DFT results

Fe$_{3}$Ni$_{4}$Ga (space group I4/mmm), neutral Fe monovacancy, Fe-rich conditions; r2SCAN meta-GGA; formation energy 0.80 eV
PrAuPb (space group P63/mmc), (10-11) surface; r2SCAN meta-GGA (remark: perhaps lowered by a distortion); γ$_{surf}$ 0.75 J m-2
cuprite-type Au$_{2}$O; r2SCAN meta-GGA; volumetric mass density 12.86 g/cm3; atomisation energy per atom 3.14 eV/atom
CuGaGeTe$_{4}$ (space group I-4), (112)-oriented surface; r2SCAN+rVV10 (remark: may be polar); γ$_{surf}$ 0.54 J m-2
Cd$_{2}$ZnS$_{3}$ (space group Imm2); HSE06+D3; theoretical band-gap energy 2.46 eV
La(HCO$_{2}$)$_{3}$ (space group R3m); r2SCAN+rVV10; position of the hole polaron level relative to the valence band edge 4.53 eV; stabilisation energy of the self-trapped hole relative to the delocalised hole 1.113 eV
SrCa2As2 (space group P-3m1); HSE06 hybrid DFT; theoretical lowest direct bandgap 2.39 eV; theoretical band gap with SOC 2.16 eV
tetragonal PbTiO3 (space group P4mm); r2SCAN meta-GGA; volumetric mass density 7.60 g/cm3; E$_{compound}$ − E$_{competing}$ phases -27 meV per atom; atomisation energy per atom 5.75 eV/atom; vs experimental value: density 7.78 g/cm³ (ceramic)
BiPdS (space group P213); r2SCAN+rVV10; ΔE$_{f}$ -0.41 eV/atom
Pb$_{5}$Bi$_{2}$S$_{8}$ (space group C2/m), (11-1)-oriented surface; r2SCAN meta-GGA; γ$_{surf}$ 0.34 J m-2
Rb$_{3}$Pt$_{4}$Tl$_{4}$ (space group I-43m), (211)-oriented surface; RPBE; γ$_{surf}$ 0.23 J m-2
WC-type NbN (space group P-6m2); GGA-PBEsol; modulus of rigidity 226 GPa; Young's modulus E 555 GPa; vs experimental value: NbN (hexagonal epsilon-NbN, P63/mmc): shear modulus 200.5 GPa (ceramic, 300 K, ultrasonic interferometry); NbN (hexagonal): Young's modulus 480 GPa